DFT results

Au3CsS2 in P-3m1, P_{S}, 1 out of 12; B3LYP (remark: doubtful); calculated widest gap near the Fermi level: 1.724 eV
Cd3AsCl2Br in Pm; MS0; calculated widest gap near the Fermi level: 1.117 eV; calculated gap between filled and empty levels: 1.117 eV
Y2Si2O7 in P21/m, H_{O} (site 5 of 5), 1 out of 28; HSE06; calculated widest gap near the Fermi level: 4.061 eV; calculated gap between filled and empty levels: 2.079 eV; net spin moment of the cell: 1 μB; largest spin moment on one atom: 0.093 μB
Ga2SSe2 in Cc, neutral Se vacancy (site 1 of 2), 30-atom cell; PBEsol; calculated widest gap near the Fermi level: 1.441 eV; calculated gap between filled and empty levels: 1.441 eV
KGeO6I in P312, neutral V_{O}, 27-site supercell; PBEsol+D3(BJ); calculated widest gap near the Fermi level: 2.345 eV; calculated gap between filled and empty levels: 2.345 eV
SiO2 in Ibam, Ge_{Si} (site 1 of 2), 1 out of 18; HSE06; calculated widest gap near the Fermi level: 7.393 eV; calculated gap between filled and empty levels: 7.393 eV [experimental value: undoped SiO2 (phase not stated): band gap = 9.0 eV (indirect)]
ZrAg2Rb2S2Se2 in C2, Ti_{Zr}, 1 out of 4; DD-r²SCANH; calculated widest gap near the Fermi level: 3.543 eV; calculated gap between filled and empty levels: 3.543 eV
ordered Mg0.25Hg0.75Te in R3m, Cd_{Hg} (site 2 of 3), with 8.33% cadmium; HISS; calculated widest gap near the Fermi level: 0.825 eV; calculated gap between filled and empty levels: 0.825 eV
AgYNa2I6 in R3, neutral V_{I} (4-fold site), 30-site supercell; HSE06; calculated widest gap near the Fermi level: 1.885 eV; calculated gap between filled and empty levels: 1.035 eV; net spin moment of the cell: 1 μB; largest spin moment on one atom: 0.268 μB
Mg2Cd2SeTe3 in R3m, Hg substituting for Cd (next to 4 Te), 1 in 8; GAM; calculated widest gap near the Fermi level: 0.733 eV; calculated gap between filled and empty levels: 0.733 eV
BiLa3O6 in R-3, Br_{O} (site 2 of 2), 1 out of 24; DD-r²SCANH (remark: doubtful); calculated widest gap near the Fermi level: 2.391 eV
AuAgBaS2 in C2/m, Cd_{Au}, 1 out of 6; HSE06; calculated widest gap near the Fermi level: 1.659 eV; calculated gap between filled and empty levels: 0.000 eV
SnPb5Se3Te3 in Cm, neutral V_{Se} (site 1 of 3), 36-site supercell; N12; calculated widest gap near the Fermi level: 0.262 eV; calculated gap between filled and empty levels: 0.262 eV
MnB2TiO6 in R-3; HSE06; calculated widest gap near the Fermi level: 3.392 eV; calculated gap between filled and empty levels: 3.392 eV; largest spin moment on one atom: 4.506 μB
WMo3Se6Te2 in P-6m2, neutral Xe interstitial, 36-atom cell; HSE06; calculated widest gap near the Fermi level: 0.509 eV; calculated gap between filled and empty levels: 0.509 eV
CsRb4Br5 in No. 71, K incorporated on the Rb sublattice (site 2 of 2), 1 in 12; HISS; calculated widest gap near the Fermi level: 5.936 eV; calculated gap between filled and empty levels: 5.936 eV
ordered In0.75Al0.25N in Pmn21, neutral In_{Al}, 32-site supercell; r²SCAN+D3(BJ)-ATM; calculated widest gap near the Fermi level: 0.616 eV; calculated gap between filled and empty levels: 0.616 eV
ordered Sn0.5Ge0.5O2 in I41md; WC; calculated widest gap near the Fermi level: 0.915 eV; calculated gap between filled and empty levels: 0.915 eV
ordered RbSbS0.5Se1.5 in P1, Cl_{Se} (site 2 of 3), 1 out of 12; r²SCAN0; calculated widest gap near the Fermi level: 2.440 eV; calculated gap between filled and empty levels: 2.440 eV; net spin moment of the cell: 1 μB; largest spin moment on one atom: 0.321 μB
WSSe in Pnnm, neutral Se-on-W antisite, 24-atom cell; LDA; calculated widest gap near the Fermi level: 0.326 eV; calculated gap between filled and empty levels: 0.047 eV [experimental value: WSSe (P3m1): optical gap = 1.89 eV (film, 1 layer, 4 K, reflectance contrast and photoluminescence)]
Si3Ge2Sn in Cm; HSE06; calculated widest gap near the Fermi level: 0.488 eV; calculated gap between filled and empty levels: 0.488 eV
TaYN2O in Pmc21; DD-RSH-CAM+SOC; calculated widest gap near the Fermi level: 2.626 eV; calculated gap between filled and empty levels: 2.626 eV [experimental value: TaYN2O (alloy, Pnma): band gap = 2.1 eV (diffuse reflectance)]
SnGa20P15Sb6 in Cm; PBE0; calculated widest gap near the Fermi level: 0.225 eV; calculated gap between filled and empty levels: 0.000 eV
PdLi2TeO6 in R3; HSE06; calculated widest gap near the Fermi level: 3.828 eV; calculated gap between filled and empty levels: 3.828 eV
CdHgS2 in I-42d; GW (G₀W₀@r²SCAN); calculated widest gap near the Fermi level: 0.690 eV; calculated gap between filled and empty levels: 0.690 eV
ordered Cd0.5Zn0.5S0.25Se0.75 in R3m, Te_{Se} (next to 4 Zn), 1 out of 12; DD-r²SCANH; calculated widest gap near the Fermi level: 2.003 eV; calculated gap between filled and empty levels: 2.003 eV
Pb2CaTe3 in P-3m1, neutral V_{Ca}, 24-site supercell; HSE06; calculated widest gap near the Fermi level: 1.486 eV
BaCa2ZnSe4 in Cmcm, Lu substituting for Ba, 16.7% Lu; PBEsol; calculated widest gap near the Fermi level: 1.356 eV; calculated gap between filled and empty levels: 0.000 eV
GeS2O8 in C2/m, P_{O} (site 2 of 3), 1 out of 24; r²SCANh; calculated widest gap near the Fermi level: 1.965 eV; calculated gap between filled and empty levels: 1.796 eV; net spin moment of the cell: 1 μB; largest spin moment on one atom: 0.330 μB
CuCo3Mg2O8 in R3m, Ir_{Co}, 1 out of 6; r²SCAN+rVV10; calculated widest gap near the Fermi level: 0.339 eV; calculated gap between filled and empty levels: 0.028 eV
Cd2ZnSSe2 in P3m1, neutral S vacancy (next to 1 Cd and 3 Zn), 36-atom cell; r2SCAN; calculated widest gap near the Fermi level: 1.329 eV; calculated gap between filled and empty levels: 1.329 eV
TaTlF6 in Fm-3m, vanadium at the tantalum position, 1 out of 4; HSE06 (remark: doubtful); calculated widest gap near the Fermi level: 3.144 eV